- trigonal Ga3PAs2 (P3m1): DFT (PBEsol) transverse sound velocity v_t of the polycrystalline aggregate 3.057 km s⁻¹, Debye temperature from elastic constants 361.5 K
- triclinic Mg2Zn2S3Se (P1), Cm configuration, 50% heteroatomic pairs: DFT (r2SCAN) lattice parameter along the a axis 3.953 angstrom, b lattice parameter 6.849 angstrom, c-axis length 6.848 angstrom, mass density 3.368 g cm⁻³, average nearest-neighbour interatomic distance 2.375 angstrom
- GeLaYO4 (I4mm): SevenNet-0 (machine-learned potential) second-order elastic constant C11 170.5 GPa, second-order elastic constant C12 66.34 GPa, second-order elastic constant C13 5.31 GPa, second-order elastic constant C33 124.1 GPa, second-order elastic constant C44 -50.03 GPa
- rhombohedral TiTaC2 (R-3m): DFT-LDA DOS at E_F 0.298 states/eV per atom, mean Fermi velocity ⟨v_F⟩ 7.263 10⁵ m/s
- orthorhombic TaSbO5 (Cmcm): SevenNet-0 (machine-learned potential) ΔH_f -2.0 eV/atom
- Mn4AuZn3 (P4/mmm), +1% uniaxial strain along [100], other dimensions held: LDA (VWN) net spin moment 1.7 μB per atom
- tetragonal LaYAl2O6 (I-42m), -0.5% biaxial strain parallel to (001): DFT (r2SCAN) theoretical bandgap energy 4.1 eV
- orthorhombic GeHfO4 (Cmmm): GW (G₀W₀@PBE) theoretical bandgap energy 3.3 eV
- orthorhombic TiTaSi4 (F222), -4.5% biaxial strain parallel to (001): DFT (PBE) mean atomic volume 13 Å3/atom
- monoclinic MnSb2S4, -1.5% biaxial strain parallel to (001): r2SCAN+rVV10 longest center-to-vertex distance in the Mn coordination polyhedron 2.589 angstrom, out-of-plane strain normal to (001) 2.176 %
- MnFe3Ni4 (P2/m), +1.5% biaxial strain in the (001) plane: LAK net spin moment 1.8 μB per atom
- orthorhombic Fe3Co5 (Pmm2): DFT (PBE) net spin moment 2.0 μB per atom
- cubic HfNiGe (F-43m), +1% biaxial strain parallel to (001): DFT (PBEsol) theoretical bandgap energy 0.5 eV
- tetragonal Gd2CuO4 (I4/mmm): DFT (PBEsol) mass density 8.372 g cm⁻³, average nearest-neighbour interatomic distance 2.118 angstrom, lattice parameter along the a axis 3.858 angstrom, c-axis length 11.78 angstrom, average distance from the Gd site to its 8 nearest neighbors 2.438 angstrom; vs observed: a = 3.89, c = 11.8 Å (diffraction)
- rhombohedral TaVC2 (R-3m): DFT (PBEsol) (remark: doubtful: it includes the strain energy of another functional's geometry) ΔH_f -0.6 eV/atom
- trigonal MgCdSe2 (P3m1): MACE-MPA-0+D3(BJ) (machine-learned potential) mean atomic volume 28 Å3/atom